Computed values

Calculations on tetragonal SnTiPb2O6 [I4mm, tetragonal] with DFT (PBEsol) yield an average volume per atom of 12.9 Å^3/atom.
Experimentally, CoAl (CsCl type, Pm-3m) has a bulk modulus of 162 GPa. With DFT (PBEsol), we obtain for cubic cobalt aluminide [P2_13, cubic] a bulk modulus B0 of 179 GPa.
Calculations on rhombohedral BiNaSeTe [R3m, rhombohedral] with DFT (PBEsol) (remark: without LO-TO splitting) yield an ω_max(Γ) of 154 cm-1.
With hybrid DFT (HSE06), we obtain for a two-dimensional (2D) nanosheet of Sn2TiS4Se2 (remark: doubtful) an ionization energy of 6.61 eV.
With PBE+D3(BJ), we obtain for tetragonal YOBiS2 [P4/nmm, tetragonal] a formation energy per atom of -1.85 eV/atom.
Calculations on monoclinic WHfO5 [C2, monoclinic] (+2.4% biaxial strain in the (100) plane) with DFT (PBEsol) yield a strain energy Es of 10.51 meV atom⁻¹ and a mean in-plane stress σ∥ (positive = tensile) of 5.944 GPa.
Measurements on Cu2S (chalcocite, monoclinic, P21/c) find a density of 5.7 g/cm³. Calculations on orthorhombic copper(I) sulfide [Cmcm, orthorhombic] with DFT (r2SCAN) yield a unit cell dimension a of 3.914 Å, a b-axis lattice constant of 6.948 Å, a unit-cell edge length c of 7.150 Å, a crystal density of 5.438 g cm⁻³ and a mean NN distance of 2.201 Å.
With PET-MAD-S 1.6 (machine-learned potential), we obtain for LaIr3Pb2 [P6/mmm] a formation energy per atom of -0.06 eV/atom.
With rev-vdW-DF2, we obtain for tetragonal ordered GeTe0.5Se0.5 [P4/mmm, tetragonal] a min. optical phonon freq. at Γ (imag. as negative) of -112.2 cm-1.
Experimentally, CsI (Pm-3m) has a highest zone-centre phonon of 63.71 cm⁻¹ (measured phonon dispersion). With PBE+D3(BJ), we obtain for CsI [Fm-3m] (remark: without LO-TO splitting) an ω_max(Γ) of 63 cm-1.
Calculations on hexagonal ordered TaAs0.5P0.5 [P-6m2, hexagonal] (P-6m2 order with 62% unlike pairs) with DFT (PBE) yield a N(E) within ~0.4 eV of EF of 0.188 states/eV per atom and a ΔE relative to the P-6m2 ordered structure (25% unlike pairs) of 15.54 meV atom⁻¹.
Calculations on orthorhombic ordered Sn0.375Si0.625 [Cmm2, orthorhombic] with DFT (r2SCAN) yield an average volume per atom of 25.1 Å^3/atom.
Calculations on orthorhombic ordered In0.5Ga0.5N [Pmc2_1, orthorhombic] with PET-OMat-S+D3(BJ) (machine-learned potential) yield a formation energy per atom of -0.30 eV/atom.
Calculations on YAl5N6 [P2/m] with DFT (PBEsol) yield a directionally averaged hole effective mass (harmonic mean) of 0.512 m₀.
With EAM (force field), we obtain for WMo [Cmmm] (+2.4% biaxial strain in the (100) plane, other dimensions held) (remark: without LO-TO splitting) an ω_max(Γ) of 239 cm-1.
With DFT (PBE), we obtain for LaSbIn2O6 [R32] (remark: doubtful: it includes the strain energy of another functional's geometry) a formation energy per atom of -1.81 eV/atom.